vdW-DF-cx gives MoSi2-type OsAl<sub>2</sub> a V/N of 13.9 Å³/atom. rVV10 predicts that TeI4 (I41/amd) has a V/N of 42.4 Å³/atom. PBE+U predicts that inverse spinel CoGa<sub>2</sub>O<sub>4</sub> (#74) has a V/N of 10.7 Å³/atom. r2SCAN+D4 predicts that BaH<sub>2</sub> (#62) has a V/N of 18.2 Å³/atom. In the lab, it shows a volume of 18.54 Å³/atom (diffraction). PET-OMATPES (a learned potential that was trained on r2SCAN), at its own relaxed structure and not DFT's gives Heusler Ni<sub>2</sub>VSn a V/N of 13.7 Å³/atom. When it is measured, the volume is 13.74 Å³/atom (diffraction). RPBE predicts that rhombohedral TiF<sub>3</sub> has a V/N of 15.9 Å³/atom. As measured, it has a volume of 14.53 Å³/atom (diffraction). LAK gives ZrSeS (P3m1) a V/N of 25.9 Å³/atom. BLYP predicts that LaNi (#63) has a V/N of 24.5 Å³/atom. DFT-r2SCAN predicts that cubic Cu<sub>3</sub>N has a V/N of 13.7 Å³/atom. As measured, it has a volume of 13.87 Å³/atom (diffraction). vdW-DF3-opt2 predicts that La<sub>4</sub>Cu<sub>6</sub>MnS<sub>10</sub> (#2) has a V/N of 19.0 Å³/atom. Measurements on La4Cu6MnS10 (P-1) find a volume of 19.36 Å³/atom (diffraction). HSE06+D3 gives zinc-blende ZnSe a V/N of 22.2 Å³/atom. In the lab, it shows a volume of 22.55 Å³/atom (diffraction). HSE06+D3 gives La10OSe14 (I41/acd) a V/N of 25.5 Å³/atom. As measured, it has a volume of 26.52 Å³/atom (153 K, diffraction). vdW-DF-cx predicts that θ-CuAl2 (I4/mcm) has a V/N of 14.6 Å³/atom. When it is measured, the volume is 14.96 Å³/atom (diffraction). r2SCANh predicts that Cs<sub>2</sub>HgSn<sub>3</sub>Se<sub>8</sub> (#19) has a V/N of 35.3 Å³/atom. Experiment gives Cs2HgSn3Se8 (P212121) a volume of 33.20 Å³/atom (293 K, diffraction). r2SCAN+D4 gives α-Sb<sub>2</sub>O<sub>3</sub> a V/N of 17.3 Å³/atom. Experimentally, it has a volume of 17.10 Å³/atom (diffraction). PBE+D3 gives fluorite-type CoSi<sub>2</sub> (#225) a V/N of 12.4 Å³/atom. Experiment gives CoSi2 (Fm-3m) a volume of 12.87 Å³/atom (diffraction).